DFT results

Cd2Ca (10-10) surface (space group P63/mmc, No. 194), 5.1 Å thick by GGA-PBEsol -> surface energy 0.77 J/m2
PdMgSrSi2 (space group I-4m2, No. 119) by r2SCAN+rVV10 -> density of states within about 0.2 eV of the Fermi level 0.297 states/eV per atom
Ga6Te5Se, two-dimensional (2D) nanosheet by GGA-PBEsol (remark: doubtful) -> electron affinity 3.62 eV
Cr3Ta4 (space group Cmmm, No. 65), Ta-site Nb (15-fold site), substituted fraction x = 1/16 by HSE06 -> substitution energy 0.17 eV
Al2ZnGeN4 (space group I-42m, No. 121), Zn-site Ag, substituted fraction x = 1/5 by OFR2 -> net spin moment of the cell 1 μB, largest spin moment on one atom 0.237 μB
Pd9WMg2 (space group P4/mmm, No. 123), neutral W-on-Mg antisite defect, supercell size: 48 atoms by HSE06 -> density of states within about 0.4 eV of the Fermi level 0.298 states/eV per atom
Sc2SbBi (space group Pbcm), (010) surface, 7.2 Å film by r2SCAN+SOC (remark: doubtful: so small a gap may close between the k-points) -> calculated band gap 0.02 eV
body-centered cubic Nb, As on a lattice site, As doping level: 6.25% by r²SCAN -> lattice constant a 3.294 Å, mean distance from the doped site to its 8 nearest neighbours 2.860 Å, change in volume per atom -0.725 %
SnTi2PbO6 (space group Amm2, No. 38) by DD-RSH-CAM -> calculated band gap 2.89 eV
Rh4Ir5 (010) surface (space group Immm, No. 71), 8.1 Å thick by LDA (remark: doubtful: it includes the strain energy of another functional's geometry) -> surface energy 3.82 J/m2
kesterite-type ZnCu2GeS4, Ge-site In, substituted fraction x = 1/4 by optB88-vdW (remark: doubtful: it includes the strain energy of another functional's geometry) -> substitution energy -0.32 eV
WPt8 (space group I4/mmm) by EAM (force field) -> bulk modulus 247 GPa
Sn2Fe13Ge (space group P4/mmm, No. 123) by r²SCAN -> volume 12.9 Å³/atom
Zn2MgO3 (010) surface (space group Cc, No. 9), 4.8 Å thick by HSE06 -> calculated band gap 3.43 eV; vs observed: Zn2MgO3 (alloy, P63mc): band gap 3.99 eV (film, optical transmission)
La4PdNi (space group P4/mcc) by r²SCAN -> density of states within about 0.4 eV of the Fermi level 1.073 states/eV per atom
In3Sc2YN6 (space group P4mm, No. 99), neutral Sc vacancy (site 1 of 2), supercell size: 48 atoms by r2SCAN+D3(BJ)-ATM (remark: doubtful: the moment doesn't fit the electron count, so bands are partly filled on this k-mesh) -> net spin moment of the cell 2.555 μB, largest spin moment on one atom 0.519 μB
CuZr6As2, (10-10) thin film, thickness ≈ 13 Å, indices referred to the ordered cell, Ti substituted for the outermost Zr by GGA-PBEsol -> net magnetic moment 0.11 μB/atom
MnK2GeF6 (10-10) surface (space group R-3, No. 148), 5.2 Å thick by HSE12 -> net magnetic moment 0.50 μB/atom
MgCdSTe (space group I212121), As substituting for S, 1 in 8 by AM05 -> net spin moment of the cell 1 μB, largest spin moment on one atom 0.266 μB
YMgZn11 (space group P1), close pair by GGA-PBEsol -> density of states within about 0.4 eV of the Fermi level 0.244 states/eV per atom
Sn2FeZr6 (space group P-62m, No. 189), neutral Sn self-interstitial, 27-atom simulation cell, with respect to the elemental phases by LDA (remark: doubtful: it includes the strain energy of another functional's geometry) -> formation energy 0.86 eV
InScO3 (space group R3, No. 146) by HSE06 -> lattice constant a 5.444 Å, lattice constant c 15.06 Å
AlZr2Sc (space group P4/mmm, No. 123) by HSE12 -> density of states within about 0.4 eV of the Fermi level 0.804 states/eV per atom, shear modulus (Hill average) 46.88 GPa, Young's modulus (Hill average) 119.7 GPa, elastic constant C11 140.5 GPa, elastic constant C12 71.27 GPa, elastic constant C13 62.53 GPa
Zn3AgAu4Ba2 (space group C222, No. 21), Ba-site Sr, substituted fraction x = 1/6 by PET-OMat-S (machine-learned potential) -> substitution energy -0.01 eV
SrO6Cl2 (space group Fdd2), S substituting for Cl, 1 in 8 by DD-r2SCANH (remark: doubtful) -> calculated widest gap near the Fermi level 5.842 eV
Pd2Cu2Sn (space group C2/m), (100) surface, 12.6 Å film by r²SCAN -> density of states within about 0.2 eV of the Fermi level 0.382 states/eV per atom
W5Si3 (space group C2/c), Hf substituting for W (15-fold site), 1 in 20 by WC (remark: doubtful: it includes the strain energy of another functional's geometry) -> substitution energy -1.28 eV
MgY2Ni (space group P4/mmm) by LDA -> density of states within about 0.4 eV of the Fermi level 0.823 states/eV per atom
MnFe2Ga (space group Immm), (010) surface, 6.0 Å film by LDA (remark: doubtful: it includes the strain energy of another functional's geometry) -> surface energy 2.66 J/m2
GaZnAu2La (space group I-4m2, No. 119), Au-site Ag, substituted fraction x = 1/10 by r2SCAN+rVV10 -> density of states within about 0.4 eV of the Fermi level 0.569 states/eV per atom
BiCuBaAs (space group P4/nmm, No. 129) by GGA-PBEsol -> lattice constant a 4.360 Å, lattice constant c 11.22 Å, density 7.549 g/cm³, mean distance to the nearest neighbour 2.852 Å, shortest distance between two atoms 2.491 Å
TaVO4 (space group C2/m, No. 12), neutral Ta-on-vanadium antisite defect, supercell size: 36 atoms by HSE06 -> calculated widest gap near the Fermi level 0.735 eV, calculated gap between filled and empty levels 0.562 eV, net spin moment of the cell 12 μB, largest spin moment on one atom 2.033 μB